First-principles data

| formula | space group | case | theory | remark | atomic volume [Å³/atom] | experiment |
|---|---|---|---|---|---|---|
| NbO₄V | Pc, no. 7 | -1.6% (001) biaxial strain | CHGNet 0.3.0 (machine-learned potential) | - | 11.5 | - |
| InGaN2 | R3m | +0.75% biaxial strain in the (0001) plane | GFN1-xTB (tight binding) | - | 15.1 | - |
| F₂Pb | Fm3̄m, no. 225 | - | r2SCAN | - | 17.3 | volume = 17.46 Å³/atom (diffraction) |
| Zn2Ag3In3 | P-6m2 | - | PBE | - | 20.2 | - |
| ordered Ru₂Al₀.₅Ga₀.₅O₄ | F4̄3m, no. 216 | - | PBEsol | - | 10.6 | - |
| PtAgCuAl | Pmmm | - | PBE | - | 14.8 | - |
| Al₈Ni₃Ti | C222, no. 21 | - | EAM (force field) | doubtful: it relaxed to a cell whose proportions differ from the given one's by over 8% | 16.7 | - |
| Mn₆Sn₆Tb | P6/mmm, no. 191 | - | PBE | - | 17.8 | volume = 18.38 Å³/atom (diffraction) |